Computed values

1. Ta₆Co₇ mu phase, (101̄1) surface, 8.2 Å slab: DFT (PBEsol) workfunction 4.3 eV
2. orthorhombic IrAl₃ (Cmcm), (010) surface, 9.5 Å slab: HSE12s workfunction 4.6 eV
3. cubic TiIrZnGa (F4̄3m), (110) surface, 12.9 Å slab: HSE06 hybrid DFT (remark: doubtful) workfunction 4.6 eV
4. V2GaC (P63/mmc), (11-20) surface, 5.8 Å film: DFT-LDA workfunction 4.2 eV
5. Ta3Cu2Al3 (P3m1), (11-20) surface, 10.9 Å film: HSE06 hybrid DFT workfunction 4.4 eV
6. MgYPdAg (F-43m), (110) surface, 7.2 Å film: r2SCAN+D3(BJ) workfunction 3.5 eV
7. rhombohedral VMo₄ (R3̄m), (0001) surface, 8.9 Å slab: r2SCAN meta-GGA workfunction 3.9 eV
8. rhombohedral Ta₂CSb₂ (R3̄m), freestanding sheet, 1 monolayer: MS-B86bl (remark: doubtful) workfunction 4.4 eV
9. monoclinic Sr₃Cu₂Ga₇ (C2/m), (100) surface, 9.1 Å slab: optB88-vdW workfunction 2.8 eV
10. orthorhombic La₅YIn₆ (Immm), (001) surface, 8.2 Å slab: MS-PBEl workfunction 3.0 eV
11. YCo2BGe, (100) film, about 7 Å thick (on the ordered crystal's own axes), with Cu for the outermost Co: DFT (PBEsol) workfunction 3.6 eV
12. rhombohedral Ti₂In₂N (R3̄m), (112̄0) surface, 10.9 Å slab: HSE06 hybrid DFT workfunction 3.7 eV
13. IrRh3 (Pmmm), (110) surface, 6.6 Å film: DFT-LDA workfunction 5.4 eV
14. hexagonal Ti₂VC (P6₃/mmc), (112̄0) surface, 7.3 Å slab: HSEsol workfunction 3.4 eV
15. tetragonal Ti₂WRh (P4/mmm), (110) surface, 6.6 Å slab: r2SCAN+rVV10 workfunction 4.6 eV
16. 1T-PdSe2 (P-3m1), sheet, 3 layers: r2SCAN+D3(BJ) workfunction 5.3 eV; vs observed: PdSe2 (puckered pentagonal layered, Pbca): work function = 4.88 eV (film, 20 layers, Kelvin probe force microscopy)
17. orthorhombic RuWO₅ (Pmma), (100) surface, 3.8 Å slab: DFT (PBEsol) workfunction 4.7 eV
18. orthorhombic Cs₃NaTe₄ (Immm), (010) surface, 16.1 Å slab: PBEsol+D3 workfunction 3.1 eV
19. orthorhombic Cu₂AlTeSe₂ (Cmc2₁), (100) surface, 17.7 Å slab: HSE06 hybrid DFT workfunction 5.9 eV
20. AlB2-type BaGa₂, (112̄0) surface, 4.4 Å slab: vdW-DF-cx workfunction 2.3 eV
21. Ag₄Cu, (0001)-oriented film, around 11 Å thick, {111} surface in the parent cubic setting, substitutional Pd on the outermost Ag sites: r2SCAN meta-GGA workfunction 5.2 eV
22. tetragonal Mg₃Zr₄ (I4/mmm), (001) surface, 16.9 Å slab: HSE06 hybrid DFT workfunction 3.2 eV
23. trigonal CoTeS (P3m1), freestanding sheet, 1 monolayer: HSE06 hybrid DFT (remark: doubtful) workfunction 4.9 eV
24. Ag4In (R-3m), (10-11) surface, 7.7 Å film: r2SCAN+SOC workfunction 4.0 eV
25. tetragonal V₂In (I4/mmm), (100) surface, 7.9 Å slab: DFT (PBEsol) workfunction 3.7 eV
26. monoclinic AgTeSe₄ (P2/c), (110) surface, 7.9 Å slab: DFT (PBEsol) workfunction 5.0 eV
27. hexagonal Au₂Ga₂Sn (P6₃/mmc), (0001) surface, 19.1 Å slab: DFT (PBEsol) workfunction 4.2 eV
28. tetragonal ZrMnGe₂ (P4/nmm), (100) surface, 11.2 Å slab: r2SCAN+rVV10 workfunction 4.4 eV
29. Co3PtNi3 (P63/m), (0001) surface, 6.1 Å film: HSE06 hybrid DFT workfunction 4.5 eV
30. monoclinic Hf₃Ta₂Se₁₀ (C2/m), freestanding sheet, 2-layer slab: r2SCAN+D3(BJ) workfunction 5.3 eV
31. tetragonal Ta₂Nb (I4/mmm), (100) surface, 11.5 Å slab: HSE06 hybrid DFT workfunction 3.6 eV
32. tetragonal Cu₂PSe₄ (I4̄2m), (101) surface, 14.5 Å slab: HSE06 hybrid DFT workfunction 5.8 eV